Computed values

Crystal	Symmetry	System	Functional	Remark	Result	measured
Cu₃CoLa₄	Pmm2, orthorhombic	-	r²SCAN+rVV10	-	bulk elastic modulus 50 GPa	-
MoBa₃N₄	Pbca, orthorhombic	-	r²SCAN	-	mass density 5.44 g/cm3; formation energy with respect to competing phases -62 meV per atom; cohesive energy 4.95 eV atom⁻¹	-
gamma-indium sesquiselenide (101̄0)	-	-	HSE06, as a correction to r²SCAN+rVV10	a learned potential puts a cut that couldn't be used 0.12 J/m² lower	HSE06 depth of the valence band maximum below the vacuum level 6.32 eV; electron affinity χ calculated with HSE06 4.37 eV	In2Se3 (α): electron affinity = 3.6 eV (nanostructure, 57 nm thick nanosheet)
Bi₂SnGa₄Te	I4̄2m, tetragonal	-	HSE06+D3	-	E_form -0.06 eV atom⁻¹	-
Ga₃PdSr	Cmcm, orthorhombic	-	r²SCAN	-	net magnetic moment μ 0.00 μB per atom	-
NiTaAs	Pnma, orthorhombic	-	GGA-PBEsol	-	shear modulus 77 GPa; Young modulus 207 GPa	-
Ag2SiSe3	P21/c	neutral Ag vacancy	r²SCAN	-	change in net magnetic moment per vacancy 0.00 μ_B	-
Pt₁₃B₂	P1̄, triclinic	Ni in an interstitial position (Niᵢ)	r²SCAN	-	lattice volume expansion due to a single nickel interstitial -3.0 Å³; total magnetic moment of the cell with one extra Ni atom relative to the pristine cell 0.00 μ_B	-
dititanium nitride (130)	Cmcm, orthorhombic	-	GGA-PBEsol	-	surface formation energy 1.96 J/m^2	-
UAl4	Imma	(011) surface	r²SCAN	-	surface formation energy 1.35 J/m^2	-
Sn₃RaO₄ (101̄2)	P6̄2c, hexagonal	-	r²SCAN	-	surface formation energy 0.62 J/m^2	-
rubidium barium orthophosphate	Pnma, orthorhombic	-	r²SCAN+rVV10	-	E_form -2.94 eV atom⁻¹	-
Al₂CaSe₂S₂	Cccm, orthorhombic	-	r²SCAN	-	net magnetic moment μ 0.00 μB per atom	-
Ba15Zr12Ti4SnO48	R3m	-	r²SCANh	-	E_form -3.50 eV atom⁻¹	-
ZnRbCl₃	P2₁, monoclinic	-	r²SCAN	-	mass density 2.59 g/cm3; formation energy with respect to competing phases -1 meV per atom; cohesive energy 3.00 eV atom⁻¹	-
Ga₂GeTe	I4̄2d, tetragonal	vacancy on the Te sublattice (V_{Te})	the study of a defect (r²SCAN+rVV10, against HSE06's band edges)	-	defect formation energy for a midgap Fermi level, minimized over the allowed atomic chemical potentials 2.44 eV	-
Ca4N2S	Pnma	(001) surface	band alignment in G0W0 (on r²SCAN's bands)	-	IP (G0W0) 3.42 eV; E_vac − E_CBM (G_0W_0) 0.19 eV	-
tetragonal strontium molybdate(VI)	-	-	vdW-DF-cx	-	theoretical band gap 3.69 eV	-
cubic spinel zinc gallium oxide	-	-	r²SCAN+rVV10	-	shear modulus 87 GPa; Young modulus 229 GPa	Young's modulus = 227 GPa (polycrystal)
AuMgY (213̄0)	P6̄2m, hexagonal	-	r²SCAN	-	surface formation energy 1.18 J/m^2	-
FeCu₇Lu₂₄O₄₈	P1̄, triclinic	-	r²SCAN	-	average volume per atom 12.2 Å3/atom	-
CuBS₂	I4̄2d, tetragonal	anion: S	HSE	-	hydrolysis energy (forming H₂S) -1.04 eV per H₂O	-
Nb₇Ti	I4/mmm, tetragonal	-	DFT-LDA	-	shear modulus 17 GPa; Young modulus 50 GPa	-
ScHf3N2	P63/mmc	neutral N vacancy	r²SCAN	-	change in net magnetic moment per vacancy 0.13 μ_B	-